Calculated properties

compound; symmetry; theory; result; experimental value
HfSi2; Fm-3m; SCAN; mean atomic volume 19.9 A^3/atom; HfSi2 (Cmcm): volume 16.23 Å³/atom (diffraction)
SnBiAu2; P-6m2; PET-OMAD-S (machine-learned potential); formation energy per atom -0.12 eV atom⁻¹; -